Experimentally, Bi2Se3 (R-3m) at ambient pressure has a volume of 28.38 Å³/atom (diffraction). Bi2Se3 in C2/m, No. 12 (pressurized to 3 GPa) was studied in GFN1-xTB (tight binding), where its mean atomic volume equals 23.3 A^3/atom. Hf4FeZn3 in P4/mmm, No. 123 (ferromagnetic (100) planes stacked antiferromagnetically) was studied in PBEsol, where its mean atomic volume equals 16.7 A^3/atom. Nb2CuCS2 in P3m1 was studied in LAK, where its mean atomic volume equals 15.4 A^3/atom. Within MACE-MPA-0 (machine-learned potential), Ni7GaAs2 in I4/mmm, No. 139 (+1% (001) biaxial strain) is found to have a mean atomic volume of 12.8 A^3/atom. Within HSE06, NbTi2Si2C5 in P3m1, No. 156 is found to have a mean atomic volume of 12.1 A^3/atom. Within PBEsol, K2Li2TiSe4 in C222, No. 21 is found to have a mean atomic volume of 26.3 A^3/atom. Ti4S2Te3Se3 in Pm was studied in rVV10, where its mean atomic volume equals 24.2 A^3/atom. Within rev-vdW-DF2, Hf3ZrS7Se in P3m1, No. 156 is found to have a mean atomic volume of 22.4 A^3/atom. Within PBEsol, ScTi4Tl5 in P4/mmm, No. 123 is found to have a mean atomic volume of 19.7 A^3/atom. ZrSnPtS6 in P3m1, No. 156 (+0.5% (0001) biaxial strain) was studied in rev-vdW-DF2, where its mean atomic volume equals 21.3 A^3/atom. MgLa2Li3Al4 in P-4m2, No. 115 was studied in PET-OMAD-S (machine-learned potential), where its mean atomic volume equals 21.3 A^3/atom. ScHfAu4Si2 in Amm2 (-0.8% biaxial strain in the (001) plane) was studied in PBEsol, where its mean atomic volume equals 17.0 A^3/atom.